First-principles data

Q: What does PBEsol give for LiPtSnY (F-43m)?
A: The static k value is 25.3.

Task: estimate the r2SCAN+rVV10 result for ordered HgBr<sub>1.5</sub>I<sub>0.5</sub> (Cm) (at 1 GPa).
Answer: computed direct band gap 1.807 eV

Q: What does rMS-RPBEl give for AgAl<sub>5</sub>MoNb (Pmm2)?
A: The ΔE<sub>f</sub> is -0.28 eV per atom.

Task: estimate the r²SCAN result for Al4PAs2Sb (R3m) (+3% uniaxial strain along [0001]).
Answer: cell parameter a 4.041 Å, unit cell dimension c 41.14 Å, theoretical density 3.515 g/cm^3, average nearest-neighbor distance 2.477 Å, d<sub>min</sub>(P–first shell) 2.414 Å and maximum distance from P to its first-shell neighbors 2.454 Å

Task: estimate the r²SCAN result for ordered In<sub>0.4</sub>Ga<sub>0.2</sub>Al<sub>0.4</sub>As (R3m) (at 1 GPa) (remark: without LO-TO splitting).
Answer: highest phonon wavenumber at q = 0 (without LO–TO splitting) 381 1/cm

Q: What does HSE06 give for CTiZr (P3m1)?
A: The mean density of states in a window of roughly ±0.2 eV centred on E<sub>F</sub> is 0.407 states/eV per atom and the average electron speed at the Fermi level is 4.126 10⁵ m/s.

Task: estimate the PET-OMat-S (machine-learned potential) result for B<sub>2</sub>LuRhRu<sub>2</sub> (Cmmm).
Answer: mean atomic volume 13.0 Å3/atom

Q: What does HSE06 give for W4V2CN (P-3m1)?
A: The ΔE<sub>f</sub> is 0.17 eV per atom.

Q: What does r2SCAN+D3(BJ) give for Sc3InO4Cl2Br2 (Fmm2)?
A: The ΔE<sub>f</sub> is -2.83 eV per atom.

Task: estimate the r²SCAN result for KSeO2Cl (P21/m).
Answer: mean atomic volume 22.5 Å3/atom

Q: What does PET-OMat-S (machine-learned potential) give for As<sub>2</sub>Au<sub>2</sub>Ba (P2<sub>1</sub>/m)?
A: The softest optical mode frequency at q = 0 (negative if unstable) is 27.18 1/cm.

Task: estimate the EAM (force field) result for Al<sub>2</sub>Co<sub>2</sub>Ti (I4/mmm).
Answer: elastic stiffness c44 55.03 GPa, ν<sub>VRH</sub> 0.345, longitudinal acoustic velocity (polycrystalline average) 5.366 km s⁻¹, v<sub>t</sub> (polycrystal) 2.611 km s⁻¹ and elastic Debye temperature θ<sub>D</sub> 358.6 K

Q: What does PET-OMat-S (machine-learned potential) give for GaNi<sub>2</sub>Ti<sub>3</sub> (P4/mmm)?
A: The mean atomic volume is 14.3 Å3/atom.

Task: estimate the rVV10 result for F<sub>6</sub>O<sub>2</sub>PSb (P-1).
Answer: electron band mass 0.98 m_0

Task: estimate the r²SCAN result for TiPtRhZn (I-4m2) (on the lattice of TiPtNiZn).
Answer: average nearest-neighbor distance 2.652 Å and avg. NN distance at the Rh site (12 neighbors) 2.675 Å

Task: estimate the PET-OMat-S (machine-learned potential) result for AgMg<sub>3</sub>Si<sub>2</sub>Y<sub>3</sub> (P-62m).
Answer: softest optical mode frequency at q = 0 (negative if unstable) 106.3 1/cm

Task: estimate the LDA result for Al<sub>2</sub>As<sub>2</sub>BP (P3m1) (+0.5% biaxial strain in the (0001) plane).
Answer: mean atomic volume 18.8 Å3/atom

Task: estimate the HSE06 result for ordered HgMo<sub>0.5</sub>W<sub>0.5</sub>O<sub>4</sub> (C2) (remark: doubtful: it includes the strain energy of another functional's geometry).
Answer: energy relative to the composition-weighted average of HgWO<sub>4</sub> and HgMoO<sub>4</sub> in their C2/c forms -0.368 meV atom⁻¹

Q: What does SevenNet-l3i5 (machine-learned potential) give for Br<sub>2</sub>I<sub>4</sub>InRb<sub>2</sub>Sc (P-1)?
A: The mean atomic volume is 43.7 Å3/atom.

Q: What does PBEsol+U give for chalcopyrite CuSe<sub>2</sub>Tl?
A: The mean atomic volume is 25.3 Å3/atom.
Experiment gives it a volume of 24.81 Å³/atom (diffraction).

Task: estimate the r²SCAN result for BiHf<sub>2</sub>NaO<sub>6</sub> (R3) (remark: without LO-TO splitting).
Answer: highest phonon wavenumber at q = 0 (without LO–TO splitting) 798 1/cm

Q: What does r2SCAN+SOC give for GeTiY (P4/nmm)?
A: The ΔE<sub>f</sub> is -0.80 eV per atom.

Q: What does LDA (VWN) give for As<sub>2</sub>BrCa<sub>4</sub>H (R-3m)?
A: The reciprocal of the direction-averaged inverse hole effective mass is 0.690 m_0.

Q: What does HSE06 give for Cu<sub>2</sub>Pd<sub>2</sub>Sn (I4mm) (on the lattice of Au2Cu2Sn)?
A: The mean density of states in a window of roughly ±0.2 eV centred on E<sub>F</sub> is 0.286 states/eV per atom.

Task: estimate the PET-OMat-S (machine-learned potential) result for V4SiS8 (F-43m).
Answer: ΔE<sub>f</sub> -0.90 eV per atom

Task: estimate the LDA+U result for PbSnO3 (Pnma).
Answer: computed direct band gap 1.776 eV
Measurements on PbSnO3 (Fd-3m) find a band gap of 2.8 eV (powder, UV-vis diffuse reflectance).

Q: What does PBEsol+D3 give for ordered In<sub>0.25</sub>Al<sub>0.75</sub>P<sub>0.75</sub>As<sub>0.25</sub> (Amm2)?
A: The mean atomic volume is 21.9 Å3/atom.

Q: What does HSE06 give for AlGaInSc (Pmmm) (remark: doubtful)?
A: The average electron speed at the Fermi level is 6.234 10⁵ m/s.

Q: What does HSE06 give for HgNi (Pm-3m) (-2.25% biaxial strain in the (001) plane)?
A: The softest optical mode frequency at q = 0 (negative if unstable) is 173.2 1/cm.

Q: What does r²SCAN give for AuInPd<sub>4</sub> (C2/m) (at 9 GPa) (remark: without LO-TO splitting)?
A: The highest phonon wavenumber at q = 0 (without LO–TO splitting) is 218 1/cm.

Q: What does r²SCAN give for caesium hexachlorogermanate (Fm-3m)?
A: The ΔE<sub>f</sub> is -1.66 eV per atom.
Measurements on it find a formation enthalpy of -1451 kJ/mol (single crystal, 298 K).

Task: estimate the HSE06 result for ordered Hg<sub>0.5</sub>Cd<sub>0.5</sub>Se<sub>0.5</sub>Te<sub>0.25</sub>S<sub>0.25</sub> (P1).
Answer: ΔE<sub>f</sub> -0.49 eV per atom